According to DFT-r2SCAN, Ho3Al4 (space group Immm) (remark: 4f moments left out; the magnetic order is undecided) has a magnetic moment per atom of 0.14 Bohr magnetons per atom. According to r²SCAN with independent particles and HSE06's gap, where absorption reaches 1 per μm, MgGe(BO3)2 (space group R-3) (remark: by direct transitions alone, 0.15 eV above the indirect gap) has a photon energy at α = 1 × 10⁴ cm⁻¹ of 6.81 eV. At the strained cells' levels (r²SCAN, without spin-orbit coupling) level, Ag2MgSiTe4 (space group I-4) shows a conduction-band deformation potential of 3.3 eV. According to DFT-r2SCAN, KZn2(BO3)Br2 (space group R32) has a modulus of elasticity in shear of 14 GPa and a modulus of elasticity in tension of 36 GPa. According to r²SCAN+rVV10, ordered In0.5Al0.5Sb (space group I-42d) has a phonon thermal conductivity κph in the direction where it is highest, from the Boltzmann equation with r2SCAN at room temperature of 15.34 W/m-K. In the lab, WB (I41/amd) shows a formation enthalpy of -17 kcal/mol (298 K). According to optB86b-vdW, CrB-type WB has an enthalpy of formation of -0.35 eV per atom. According to DD-r²SCANH with spin-orbit coupling, Mg2CdO3 (space group P-3m1) has a DD-r²SCANH direct–fundamental gap difference Eg,dir − Eg of 0.18 eV. At the r²SCANh level, Au(NO2)(NO3)4 (space group P21/c) shows a calculated E_gap of 3.35 eV. According to Slack's formula on r²SCAN's elastic constants, Zn2GeS4 (space group I-42m) has a lattice thermal conductivity at room temperature from the Slack model of 5.37 W/m-K. At the r²SCAN+rVV10 level, CsPt2Bi2 (space group C2/m) shows a magnetic moment per atom of 0.00 Bohr magnetons per atom. At the DFT-r2SCAN level, ordered In0.75Al0.25P (space group P-43m) shows a phonon thermal conductivity κph in the direction where it is highest, from the Boltzmann equation with r2SCAN at room temperature of 37.91 W/m-K and an increase in κL from natural abundance to isotopically pure at room temperature in r2SCAN of 0.69 %. According to r²SCAN+rVV10, YZnSn (space group P63/mmc) has a theoretical density of 6.62 g/cm³, a decomposition energy ΔEd (compound minus competing phases) of -60 meV per atom, an E_coh per atom of 3.87 eV per atom and a total DOS at the Fermi energy of 0.16 per eV per atom. At the r²SCAN, for one domain at 0 K level, Cd2ZnS3 (space group Imm2) shows a magnitude of the longitudinal piezoelectric coefficient d33 along c of 0.9 pC/N. According to r²SCAN+U, Zr2MoO6 (space group P-1) has a mean free path at which the normalized cumulative κph reaches 0.5 at room temperature in r²SCAN+U BTE calculations of 52.0 nm and a relative weight of four-phonon processes in the scattering of heat-conducting phonons at room temperature (r2SCAN+U Boltzmann transport) of 2.0 %. At the r²SCAN+rVV10 level, the Cu2MgSnTe4 (123) surface (space group I-4) (remark: may be polar) shows a specific surface energy of 0.53 J m-2. At the DFT-r2SCAN level, ScTiO (space group P-3m1) shows a theoretical density of 4.42 g/cm³, a decomposition energy ΔEd (compound minus competing phases) of 132 meV per atom, an E_coh per atom of 5.86 eV per atom and a total DOS at the Fermi energy of 0.28 per eV per atom. According to Boltzmann equation in r²SCAN, with Sr's mass set to 23, SrAl2O4 (space group P21/c) (temperature: 300, mass of: Sr, mass: 23.0) has an average lattice thermal conductivity at room temperature (BTE, r2SCAN) with the atomic mass of one element changed of 3.27 W/m-K, a lattice thermal conductivity along the most conductive direction at room temperature (BTE, r2SCAN, atomic mass of one element changed) of 3.45 W/m-K, a smallest principal component of the lattice thermal conductivity tensor at room temperature from the Boltzmann transport equation with r²SCAN and a modified mass for one element of 2.99 W/m-K, a lattice thermal conductivity anisotropy κ_max/κ_min at room temperature with one element's mass changed (BTE, r2SCAN) of 1.16, a direction-averaged κL at room temperature without isotope scattering (r2SCAN phonon BTE, modified atomic mass for one element) of 3.27 W/m-K and a r²SCAN BTE mode-averaged phonon linewidth normalized by frequency at room temperature with mass substitution on one element of 1.89 %. Measurements on TaN (P-62m) find a density of 14.36 g/cm³ (hexagonal, theoretical (X-ray) density) and a cohesive energy of 7.8 eV per atom (hexagonal, atomization enthalpy at 298 K, thermochemical cycle). At the DFT-r2SCAN level, epsilon-TaN (space group P-62m) shows a theoretical density of 14.25 g/cm³, a decomposition energy ΔEd (compound minus competing phases) of -108 meV per atom, an E_coh per atom of 7.73 eV per atom and a total DOS at the Fermi energy of 0.08 per eV per atom. At the DFT-r2SCAN level, Y4SiTe3 (space group Cmmm) shows an enthalpy of formation of -1.48 eV per atom. According to DFT-r2SCAN, Ni(BF4)F (space group C2/c) has a theoretical density of 3.38 g/cm³, a decomposition energy ΔEd (compound minus competing phases) of 4 meV per atom and an E_coh per atom of 4.82 eV per atom. As measured, SrBiO3 (P21/c) has a volume of 15.38 Å³/atom (diffraction). According to DFT-r2SCAN, perovskite SrBiO3 has an average volume per atom of 15.5 A^3/atom. At the DFT-r2SCAN level, the SrBiVO5 (01-1) surface (space group P-1) shows a specific surface energy of 0.56 J m-2. At the DFT-r2SCAN level, ErMg5Rh6 (space group Cmmm) shows an enthalpy of formation of -0.59 eV per atom. According to DFT-r2SCAN, Y3Ag (space group Pnma) has a transport spin polarisation Pt (negative for minority spin) of 0.00 %, a lowest plasma frequency ωp along any direction of 1.20 eV, a max. eigenvalue of the ωp tensor of 1.26 eV, an electron mean free path–resistivity product λρ_0 of 61.1 10⁻¹⁶ Ω m², a resistivity–mean free path product along the most favorable axis of 56.7 10⁻¹⁶ Ω m² and a resistivity × electron MFP, worst axis of 64.6 10⁻¹⁶ Ω m².